DFT results

NaFeO3 [R-3] / HSE12 / computed band gap: 2.8 eV
Pt$_{2}$PdMg$_{4}$ [No. 166] / HISS / computed band gap: 0.0 eV
TiSn$_{2}$O$_{4}$ [No. 135] / DFT (r2SCAN) / computed band gap: 1.2 eV; vs measured: band gap = 1.5 eV (powder, surface photovoltage spectroscopy)
SnRb$_{2}$H$_{5}$F [No. 107] / hybrid DFT (HSE06) / computed band gap: 2.9 eV
MnCs$_{3}$O$_{4}$ [No. 121] / r²SCAN0 / computed band gap: 4.7 eV
CuCo$_{6}$Ta [No. 123], uniaxial strain ∥ [001]: +3%, transverse dimensions constant / DFT (PBEsol) / computed band gap: 0.0 eV
Bi2GeO5 [Cmc21] / DFT (PBEsol) / computed band gap: 2.3 eV; vs measured: Bi2GeO5 (orthorhombic, Cmc21): optical gap = 3.35 eV (powder, nanostructure, from absorption edge near 370 nm, nanosheet microflowers, UV-vis diffuse reflectance)
LiNbO3-type zinc metagermanate, at p = 1.5 GPa / TPSSh / computed band gap: 3.0 eV